Simulation summary

Task: estimate the r2SCAN+rVV10 result for rhodium telluride (Rh3Te8) [R-3].
Answer: theoretical E_gap 0.00 eV

Task: estimate the HSE06 result for magnesium gallium fluoride (MgGaF5) [C2221].
Answer: theoretical lowest direct bandgap 8.44 eV

Task: estimate the r2SCAN result for the (100) face of hafnium tantalum germanide (Hf2TaGe2) [P4/mbm].
Answer: γ_surf 2.25 J/m²

Q: What does r2SCAN give for Zr3Zn intermetallic [I4/mmm]?
A: The G-modulus is 39 GPa and the Young's modulus is 103 GPa.

In experiments on SiO2 (P42/mnm), the optical gap is 8.75 eV (single crystal, 290 K, optical absorption threshold).
Task: estimate the HSE06 result for SiO2 (silica) [Pm-3m].
Answer: theoretical lowest direct bandgap 7.37 eV

Q: What does HSE06 with spin-orbit coupling where it matters, averaged at 300 K, over all directions give for Cu2ZnSiTe2Se2 [C2]?
A: The ⟨m_h*⟩ (HSE06) is 0.54 m₀.

Task: estimate the the study of a defect (r2SCAN, against HSE06's band edges) result for O on Mg's site in forsterite (Mg2SiO4) [Pnma].
Answer: formation energy of the defect with the Fermi level at mid-gap, under growth conditions that favour it 5.51 eV

Q: What does r2SCAN+U give for the (10-1) face of yttrium iron chromium oxide (Y2FeCrO6) [P21/c]?
A: The γ_surf is 1.63 J/m².